DFT results

GFN1-xTB (tight binding) predicts that 2H-WSe<sub>2</sub> (under biaxial strain of -1% in the (0001) plane) (remark: without LO-TO splitting) has a maximum zone-center phonon frequency (no LO-TO splitting) of 314 cm⁻¹. In experiments on unstrained WSe2 (P63/mmc), the highest zone-centre phonon is 310 cm⁻¹ (resonant Raman scattering).
DFT (PBEsol) gives CsCl-type AgLi (Pm-3m, #221) (remark: without LO-TO splitting) a maximum zone-center phonon frequency (no LO-TO splitting) of 338 cm⁻¹.
DFT (PBEsol) predicts that trigonal AlIn<sub>2</sub>P<sub>3</sub> (P3m1, #156) (remark: without LO-TO splitting) has a maximum zone-center phonon frequency (no LO-TO splitting) of 426 cm⁻¹.
MEAM (force field) gives cubic SiC<sub>7</sub> (P-43m, #215) (under biaxial strain of +0.8% in the (001) plane) (remark: without LO-TO splitting) a maximum zone-center phonon frequency (no LO-TO splitting) of 1122 cm⁻¹.
r2SCAN meta-GGA predicts that rhombohedral Al<sub>4</sub>GaPAs<sub>4</sub> (R3m, #160) (remark: without LO-TO splitting) has a maximum zone-center phonon frequency (no LO-TO splitting) of 441 cm⁻¹.
PET-OMat-S (machine-learned potential) predicts that WRu2Al (Fm-3m) (remark: without LO-TO splitting) has a maximum zone-center phonon frequency (no LO-TO splitting) of 293 cm⁻¹.
PET-MAD-S 1.6+D3(BJ) (machine-learned potential) predicts that monoclinic Co<sub>2</sub>GeSi (P2<sub>1</sub>, #4) (remark: without LO-TO splitting) has a maximum zone-center phonon frequency (no LO-TO splitting) of 434 cm⁻¹.
PET-OMat-S (machine-learned potential) gives rhombohedral Co<sub>2</sub>Zr<sub>2</sub>AsSb (R3m, #160) (remark: without LO-TO splitting) a maximum zone-center phonon frequency (no LO-TO splitting) of 254 cm⁻¹.
DFT (PBEsol) gives ScTaO4 (P-1) (+1.5% uniaxial strain along [100], other dimensions held) (remark: without LO-TO splitting) a maximum zone-center phonon frequency (no LO-TO splitting) of 779 cm⁻¹.
DFT (PBE) gives orthorhombic In<sub>5</sub>P<sub>4</sub>As (Imm2, #44) (remark: without LO-TO splitting) a maximum zone-center phonon frequency (no LO-TO splitting) of 318 cm⁻¹.
DFT (PBE) gives rhombohedral TiCs<sub>4</sub>GeCl<sub>12</sub> (R-3m, #166) (remark: without LO-TO splitting) a maximum zone-center phonon frequency (no LO-TO splitting) of 340 cm⁻¹.
MACE-MPA-0 (machine-learned potential) gives trigonal ReW<sub>2</sub>O<sub>9</sub> (P-3m1, #164) (remark: without LO-TO splitting) a maximum zone-center phonon frequency (no LO-TO splitting) of 989 cm⁻¹.
MACE-MPA-0 (machine-learned potential) predicts that tetragonal Ni<sub>9</sub>PtFeMn (P4mm, #99) (remark: without LO-TO splitting) has a maximum zone-center phonon frequency (no LO-TO splitting) of 258 cm⁻¹.
SevenNet-l3i5 (machine-learned potential) gives tetragonal TiNbSr<sub>2</sub>O<sub>6</sub> (P4/mmm, #123) (remark: without LO-TO splitting) a maximum zone-center phonon frequency (no LO-TO splitting) of 596 cm⁻¹.
r2SCAN meta-GGA predicts that rutile SnO<sub>2</sub> (under biaxial strain of +0.75% in the (110) plane) (remark: without LO-TO splitting) has a maximum zone-center phonon frequency (no LO-TO splitting) of 752 cm⁻¹. In experiments on unstrained SnO2 (P42/mnm), the highest zone-centre phonon is 781 cm⁻¹ (Raman).
DFT (PBEsol) predicts that tetragonal Al<sub>2</sub>PSb (P-4m2, #115) (remark: without LO-TO splitting) has a maximum zone-center phonon frequency (no LO-TO splitting) of 383 cm⁻¹.
PBE+D3(BJ) predicts that CuSe (P4/nmm) (remark: without LO-TO splitting) has a maximum zone-center phonon frequency (no LO-TO splitting) of 239 cm⁻¹. As measured, CuSe (hexagonal CuSe, P63/mmc) has a highest zone-centre phonon of 262 cm⁻¹ (powder, micro-Raman spectroscopy).
rev-vdW-DF2 predicts that 2H-PbI<sub>2</sub> (under biaxial strain of +3% in the (0001) plane) (remark: without LO-TO splitting) has a maximum zone-center phonon frequency (no LO-TO splitting) of 103 cm⁻¹. Experiment gives PbI2 (layered hexagonal, P-3m1) a highest zone-centre phonon of 94.1 cm⁻¹ (film, 300 K, Raman).
DFT (PBE) predicts that monoclinic Nb<sub>6</sub>As<sub>5</sub>P (C2, #5) (remark: without LO-TO splitting) has a maximum zone-center phonon frequency (no LO-TO splitting) of 346 cm⁻¹.
r2SCAN meta-GGA gives rhombohedral AlInCdO<sub>4</sub> (R3m, #160) (remark: without LO-TO splitting) a maximum zone-center phonon frequency (no LO-TO splitting) of 689 cm⁻¹.
revPBE predicts that rhombohedral GeTe (under biaxial strain of +1.5% in the (0001) plane) (remark: without LO-TO splitting) has a maximum zone-center phonon frequency (no LO-TO splitting) of 140 cm⁻¹. Experimentally, unstrained GeTe (rhombohedral, R3m) has a highest zone-centre phonon of 122 cm⁻¹ (A1 mode, Raman).
r2SCAN meta-GGA gives AuCu3-type ThSn3 (Pm-3m) (-3% biaxial strain in the (001) plane, other dimensions held) (remark: without LO-TO splitting) a maximum zone-center phonon frequency (no LO-TO splitting) of 154 cm⁻¹.
DFT (PBEsol) gives YSc2InN4 (Pmmm) (remark: without LO-TO splitting) a maximum zone-center phonon frequency (no LO-TO splitting) of 604 cm⁻¹.
SevenNet-0 (machine-learned potential) predicts that Sr2CuAsO6 (Fm-3m) (remark: without LO-TO splitting) has a maximum zone-center phonon frequency (no LO-TO splitting) of 656 cm⁻¹.